Calculated properties

crystal, space group, case, method, remark, result, experiment
Sc6MgZnO2, Fm-3m, +1.6% (110) biaxial strain, HSE06, -, "density of states within about 0.2 eV of the Fermi level 0.425 states/eV per atom; energy relative to the unstrained cell 6.164 meV/atom; mean in-plane stress, positive in tension 3.458 GPa", -
BeS, P42/mnm, -, HSE06, -, volume 14.9 Å³/atom, -
VCo4Ge6, I-42m, -, PET-OMat-S (machine-learned potential), -, lowest optical phonon at the zone centre (negative if imaginary) 80.36 cm⁻¹, -
orthorhombic tridymite (SiO2), C222_1, +1% [100] uniaxial strain, MS-B86bl, -, "energy relative to the unstrained cell 0.157 meV/atom; uniaxial stress, positive in tension 0.633 GPa", -
NpCl3, P6_3/m, -, PBEsol, -, volume 24.1 Å³/atom, volume 25.36 Å³/atom (diffraction)
ordered Hf0.75Zr0.25O2, P-4m2, -1% (001) biaxial strain, r2SCAN, -, calculated band gap 5.03 eV, -
C6H6BrN, P2_1/m, at 1.5 GPa, PBEsol+D3, -, calculated band gap 3.56 eV, -
MoP, P6_3/mmc, +2% (0001) biaxial strain, PET-OMat-S (machine-learned potential), without LO-TO splitting, top optical phonon 425 cm-1, "unstrained MoP (P-6m2): highest zone-centre phonon 409 cm⁻¹ (single crystal, Raman at room temperature)"
ordered GaSe0.625S0.375, P3m1, -, r2SCAN+D3(BJ), -, volume 23.4 Å³/atom, -
ScGe3S6H3, R3m, -, WC, doubtful, hole mass (harmonic mean over directions) 1.698 m_e, -
BaPtSn, P2_13, -, LAK, doubtful: it includes the strain energy of another functional's geometry, energy of formation -0.94 eV/atom, -
CuCrCl3Br, P1, -, r2SCANh, not the ground state, net moment 0.00 μB/atom, -
BaTa7O9, P4/mmm, -, PBEsol, -, volume 12.6 Å³/atom, -
ReF6, R-3, -, PBEsol+SOC, -, net moment 0.13 μB/atom, -
SrF2, P4/nmm, -, HSE06+BSE, -, binding energy of the lowest direct exciton 1.349 eV; energy of the lowest bright exciton 7.423 eV; refractive index at 589 nm with excitons 1.583, SrF2 (Fm-3m): refractive index 1.438 (at 538 nm)
Nb5WC3N3, P3m1, "-2.25% (10-10) biaxial strain, out-of-plane dimension fixed", PBEsol, -, "density of states within about 0.4 eV of the Fermi level 0.358 states/eV per atom; energy relative to the unstrained cell 30.36 meV/atom; mean in-plane stress, positive in tension -20.75 GPa", -